formula, space group, case, functional, computed minimum direct energy gap [eV], lab value
LiYS2, R-3m, -, HSE06@PBE, 4.045, -
Si₂CSn, "Fmm2, No. 42", -, LAK, 0.313, -
rock-salt CaSe, "Fm-3m, No. 225", +2% biaxial (001) strain at constant perpendicular cell length, GW (G0W0 from PBEsol), 4.484, unstrained CaSe (Fm-3m): smallest direct gap 4.9 eV (at an unstated temperature)
Ca3PCl3, Pm-3m, +3% biaxial strain in the (001) plane, HSE06@PBE, 2.935, -